GGA-PBE run on PbSnSe2 (R-3m, no. 166), neutral Se monovacancy, pure-element reservoirs, 28-atom supercell (remark: doubtful: it includes the strain energy of another functional's geometry) finished: formation energy = 1.87 eV
GGA-PBE run on (10-10) TiCrSe2 surface (P-3m1, no. 164), 9.5-Å-thick slab finished: magnetization M = 1.03 Bohr magnetons per atom
LDA run on BiSbSTe2 (Pm), (010) surface, 14.7 Å film finished: electron affinity χ = 4.58 eV
GGA-PBEsol run on AlBSb2 (R3m, no. 160) finished: DOS near EF (about ±0.4 eV) = 0.113 states/eV per atom
GGA-PBE run on HgCd2SeTe2 (I-4m2), (100) surface, 9.2 Å film finished: surface energy = 0.17 J/m2
r²SCAN run on ScInO3 (R3c), (11-20) surface, 8.1 Å film finished: electron affinity χ = 4.28 eV
GGA-PBEsol run on PbBi, (110) thin film, approx. thickness: 12 Å, orientation: {100} (parent cubic basis) finished: length of lattice vector a = 4.882 Å, lattice constant b = 5.086 Å, average nearest-neighbor distance = 3.374 Å, thickness excluding van der Waals radii = 9.706 Å
GGA-PBE run on TaSiC2 (R3m), (11-20) surface, 9.6 Å film finished: DOS near EF (about ±0.2 eV) = 0.235 states/eV per atom
AM05 run on (111) alpha-Fe surface, 10.5-Å-thick slab finished: work function Φ = 3.61 eV [experimental value: work function = 4.81 eV (bcc, single crystal, (111) face, photoemission)]
r²SCAN run on W2MoC3 (P-6m2, no. 187), neutral W-on-Mo antisite defect, 24-atom supercell finished: DOS near EF (about ±0.4 eV) = 0.157 states/eV per atom
GGA-PBE run on SiC (R-3m), (11-20) surface, 7.7 Å film finished: surface energy = 2.40 J/m2 [experimental value: SiC (hexagonal, P63mc): mean surface energy = 3 J/m²]
GGA-PBE run on GaS, two-dimensional structure (remark: doubtful) finished: electron affinity χ = 3.71 eV
GGA-PBE run on ordered Zr0.5Ti0.5O2 (C2/m, no. 12) finished: ΔHf = -3.23 eV/atom [experimental value: ZrTiO4 (alloy, Pbcn): formation enthalpy = -2024 kJ/mol (298 K, oxide-melt solution calorimetry)]
GGA-PBEsol run on HfNb2CN2 (P-3m1), Zr substituting for Nb, 25% Zr finished: length of lattice vector a = 3.170 Å, unit-cell edge length c = 7.744 Å, ⟨d⟩ from the doped site to its 6 NNs = 2.295 Å, volumetric strain based on volume per atom = 2.197 %
GGA-PBE run on CoMnAs2 (Pmn21), (100) surface, 3.4 Å film finished: DOS near EF (about ±0.2 eV) = 0.748 states/eV per atom, spin polarisation in the vicinity of the Fermi level = -7.16 %, largest local spin magnetic moment μ_spin = 2.585 μ_B
GGA-PBE run on Ga6P5As (P3m1, no. 156), neutral H interstitial, 48-atom supercell (remark: doubtful) finished: total spin magnetic moment of the cell = 0.495 μ_B, largest local spin magnetic moment μ_spin = 0.068 μ_B
r²SCAN run on YB6 (Pm-3m), (111) surface, 9.5 Å film finished: DOS near EF (about ±0.2 eV) = 0.074 states/eV per atom
GGA-PBE run on Cu2AlInSe4 (I-4, no. 82) finished: θD from the mean sound velocity = 254.4 K
GGA-PBEsol run on ZrTeSe, two-dimensional structure finished: ΔHf = -1.07 eV/atom
PET-MAD-S 1.6 (machine-learned potential) run on HfZr3C2N2 (Cmmm, no. 65) finished: ΔHf = -1.57 eV/atom
rigid-ion Morse (force field) run on TiO2-II (Pbcn), (010) surface, 5.4 Å film (remark: doubtful) finished: surface energy = 1.20 J/m2 [experimental value: TiO2 (rutile, P42/mnm): mean surface energy = 2.2 J/m² (calorimetry)]
GGA-PBEsol run on (010) TlVO3 surface (Pbcm, no. 57), 11.0-Å-thick slab finished: surface energy = 0.22 J/m2
GGA-PBE run on (111) L12 PtFe3 surface, 4.3-Å-thick slab finished: theoretical band gap = 0.00 eV
SevenNet-0 (machine-learned potential) run on Ta4C5 (I4/m, no. 87) finished: V/N = 12.2 A^3/atom